First-principles data

crystal & symmetry & case & method & remark & result & experiment \\
\hline
ordered Ge$_{0.75}$Si$_{0.25}$ & Pmc2$_1$, orthorhombic & (010)-oriented surface, H-terminated 20.6 Å slab & DFT-LDA & - & ionisation energy 4.3 eV & - \\
gallium phosphide & P4$_2$/mnm, tetragonal & (001)-oriented surface, film 5.8 angstroms in thickness & PBEsol+D3 & doubtful: it includes the strain energy of another functional's geometry & surface energy 1.0 J m⁻² & GaP (F-43m): surface energy = 2.6 J/m² (single crystal, (100) face, indentation bend fracture) \\
Cu5Ge & Cmmm & neutral Cu-on-Ge antisite, 36-atom cell & GGA-PBEsol & - & mean density of states in a window of roughly ±0.4 eV centred on E$_F$ 0.323 states/eV per atom & - \\
NbNiTe5 & P21/m & Co substituting for Ni, 1 in 4 & GGA-PBEsol & doubtful: it includes the strain energy of another functional's geometry & substitutional energy 0.6 eV & - \\
magnesium zirconate & R$\bar{3}$, rhombohedral & (0001)-oriented surface, film 9.4 angstroms in thickness & rigid-ion Morse (force field) & - & surface energy 1.5 J m⁻² & - \\
SrRu$_2$GeAs & I4mm, tetragonal & - & HSE & - & mean density of states in a window of roughly ±0.4 eV centred on E$_F$ 0.347 states/eV per atom & - \\
Sn$_4$GeS$_5$Se$_5$ & Cm, monoclinic & - & PBEsol+D3(BJ) & - & conduction-band effective mass 0.43 m₀ & - \\
Cu$_2$HgSiSTe$_3$ & Cm, monoclinic & Te-site Sb (SbTe) (site 1 of 2), 1/12 substitution & SOGGA & doubtful: it includes the strain energy of another functional's geometry & substitutional energy 0.7 eV & - \\
AuCuNi$_3$Sn$_2$ & Cm, monoclinic & (010)-oriented surface, film 3.9 angstroms in thickness & PET-OMat-S (machine-learned potential) & - & surface energy 1.0 J m⁻² & - \\
KRhTe$_2$ & R3m, rhombohedral & (11$\bar{2}$0)-oriented surface, film 6.1 angstroms in thickness & HSE & - & calculated band-gap energy 0.4 eV & - \\
hexagonal germanium dioxide & - & Ge-site Li (LiGe), 1/9 substitution & HSE & - & unit-cell parameter a 5.138 Å; lattice parameter c 5.602 Å; average distance from the dopant site to its 4 nearest neighbors 1.884 Å; atomic volume change ΔΩ/Ω$_0$ 4.094 % & - \\
Rb$_2$NaMgF$_6$ & I4/mmm, tetragonal & - & DFT-LDA & - & mean density of states in a window of roughly ±0.4 eV centred on E$_F$ 1.376 states/eV per atom & - \\
Rb$_2$LiRhBr$_6$ & P$\bar{3}$m1, trigonal & (11$\bar{2}$0)-oriented surface, film 14.5 angstroms in thickness & r²SCAN & - & electron affinity χ 4.5 eV & - \\
YZrP2 & R-3m & (10-10) surface, 11.0 Å film & r2SCAN+SOC & - & work function φ 3.8 eV & - \\
Cd6HgTe7 & R3m & - & GGA-PBEsol & - & calculated largest spacing between adjacent energy levels near the Fermi level 0.275 eV; calculated electronic gap between occupied and empty levels 0.275 eV & - \\
ZrAuIn & - & thin (10$\bar{1}$0)-oriented layer, ~12 Å thick, indexed on the ordered crystal's axes & HSE & - & mean density of states in a window of roughly ±0.2 eV centred on E$_F$ 0.556 states/eV per atom & - \\
Mg$_3$GaSn$_4$ & Pmmm, orthorhombic & Ga-site Zn (ZnGa), 1/4 substitution & r2SCAN-L & doubtful & mean density of states in a window of roughly ±0.4 eV centred on E$_F$ 0.392 states/eV per atom & - \\
IrAsTe & Pca2$_1$, orthorhombic & (010)-oriented surface, film 6.2 angstroms in thickness & r²SCAN & - & electron affinity χ 4.3 eV & - \\
hexagonal Mn3Ge & P63/mmc & Be substituting for Ge, 1 in 6 & PBEsol+DMFT & - & maximum dynamically screened moment of a d shell in the paramagnetic state 3.028 Bohr magnetons; largest instantaneous d-shell magnetic moment 3.330 Bohr magnetons & - \\
Cs2BaCd2Se4 & C2/m & - & SevenNet-0+D3(BJ) (machine-learned potential) & - & V/N 35 Å^3/atom & - \\
A15 Nb$_3$Pt & Pm$\bar{3}$n, cubic & Pt-site W (WPt), 1/8 substitution & PET-OMat-S (machine-learned potential) & - & substitutional energy 1.8 eV & - \\
BeGeSb2 & I-42d & Si substituting for Ge, 1 in 10 & HSE & - & calculated largest spacing between adjacent energy levels near the Fermi level 0.538 eV; calculated electronic gap between occupied and empty levels 0.538 eV & - \\
MgTiCuIn & - & thin (110)-oriented layer, ca. 11 Å thick, outermost indium exchanged for gallium & HSE & doubtful & work function φ 3.9 eV & - \\
ordered HgS$_{0.4}$Te$_{0.6}$ & I$\bar{4}$m2, tetragonal & (100)-oriented surface, film 4.4 angstroms in thickness & HSE & doubtful: the cells may differ in a second way, such as a distortion that only some of them made, so their differences needn't come from the stated change & electron affinity χ 3.9 eV & - \\
orthorhombic copper zinc silicon selenide & - & Cu-site Ni (NiCu), 1/8 substitution & PET-OMat-S+D3(BJ) (machine-learned potential) & - & substitutional energy 0.4 eV & - \\
Hf$_2$WAl$_2$Ga & C2/m, monoclinic & - & N12 & - & calculated band-gap energy 0.0 eV & - \\
hexagonal palladium monotelluride & - & (11$\bar{2}$0)-oriented surface, film 10.4 angstroms in thickness & HSE & - & calculated band-gap energy 0.0 eV & bulk PdTe (P63/mmc): band gap = 0 eV (a metal, no gap) \\
Cu$_2$SbPS$_6$ & Cm, monoclinic & - & r²SCAN & - & V/N 24 Å^3/atom & - \\
CoNiPt$_2$Se$_8$ & P1, triclinic & - & GGA-PBEsol & - & mean density of states in a window of roughly ±0.4 eV centred on E$_F$ 0.351 states/eV per atom & - \\
MgZn2Te3 & P21 & Cd substituting for Zn (site 1 of 2), 1 in 8 & r2SCAN+D4+SOC & doubtful: it includes the strain energy of another functional's geometry & substitutional energy 0.0 eV & - \\
GaGeO3 & P-31m & - & r²SCAN & - & calculated band-gap energy 2.9 eV & - \\
Rb$_2$NaRhBr$_6$ & - & thin (10$\bar{1}$0)-oriented layer, ≈13-Å-thick layer with the outermost Rb substituted by Cs, indices in the ordered crystal's lattice basis & r²SCAN & - & ionisation energy 5.4 eV & - \\